Computed values

| Crystal | Space group | Case | Method | Remark | Result | measured |
|---|---|---|---|---|---|---|
| triclinic C<sub>10</sub>H<sub>14</sub>FeN<sub>4</sub>O<sub>12</sub> | P-1, #2 | at 8 GPa | mBJ | doubtful: the run may have ended in a false, metastable or unconverged electronic or spin state | maximum spin magnetic moment on a single atom 1.901 μ_B | - |
| hexagonal CoZr<sub>3</sub>Hf<sub>3</sub>Sb<sub>2</sub> | P-62m, #189 | - | PET-OMat-S (machine-learned potential) | - | G<sub>VRH</sub> 58.92 GPa; VRH-averaged elastic modulus E 151.0 GPa; elastic stiffness c11 189.8 GPa; elastic stiffness c12 71.96 GPa; elastic stiffness c13 87.91 GPa; elastic stiffness c33 162.0 GPa | - |
| Nb2Re2S7Te | Pm | - | HSE06+D3(BJ) | - | formation energy per atom -1.02 eV/atom | - |
| tetragonal In<sub>2</sub>AgMnTe<sub>4</sub> | I-42m, #121 | - | GAM | - | magnetic moment 0.58 μB/atom | - |
| rhombohedral Ag<sub>2</sub>ScNaCl<sub>6</sub> | R3, #146 | at 6 GPa | HSE06 | doubtful | conduction-band effective mass 2.43 m_0 | - |
| Hf2NbGa | Cmcm | on the lattice of Hf2NbAl | PBEsol | - | bulk modulus 123 GPa | - |
| cubic PtCs<sub>2</sub>F<sub>6</sub> | Fm-3m, #225 | on the lattice of Cs2NiF6 | r2SCAN | - | conduction-band effective mass 2.50 m_0 | - |
| AgAuCdSiSe4 | I-4 | - | PBEsol | - | formation energy per atom -0.25 eV/atom | - |
| triclinic C<sub>28</sub>H<sub>30</sub>O<sub>2</sub>S<sub>2</sub> | P-1, #2 | at 1.5 GPa | HSE06+D3(BJ) | - | calculated energy band gap 1.33 eV | - |
| TiSn2PtS8 | Cm | on the lattice of TiSn2PtSe8 | HSE06 | - | calculated E<sub>g</sub> (direct) 0.800 eV | - |
| In3GaTe4 | P3m1 | - | PET-OMat-S+D3(BJ) (machine-learned potential) | - | lowest zone-center optical phonon frequency (negative if imaginary) 19.10 cm⁻¹ | - |
| tetragonal Gd<sub>3</sub>Se<sub>2</sub>F<sub>4</sub> | I4/mmm, #139 | on the lattice of Gd3S2F4 | HSE06 | - | magnetic moment 2.40 μB/atom | - |
| tetragonal CuCaO<sub>2</sub> | P4/mmm, #123 | +1.8% shear strain between [001] and [100] | LAK | - | DOS near E<sub>F</sub> (about ±0.2 eV) 0.181 states/eV per atom; average Fermi velocity 6.589 10⁵ m/s; elastic strain energy 0.422 meV per atom; shear stress τ 0.649 GPa | - |
| triclinic GaHgCl<sub>4</sub> | P-1, #2 | - | PBEsol+D3(BJ) | - | calculated energy band gap 2.71 eV | - |
| 3R graphite (C) | - | - | LDA | - | V/N 8.4 Å3/atom | volume = 8.74 Å³/atom (diffraction) |
| tetragonal Ni<sub>2</sub>Ru<sub>4</sub>Lu<sub>5</sub>Y | I4/mmm, #139 | at 4.5 GPa | SCAN+rVV10 | - | DOS near E<sub>F</sub> (about ±0.4 eV) 0.462 states/eV per atom | - |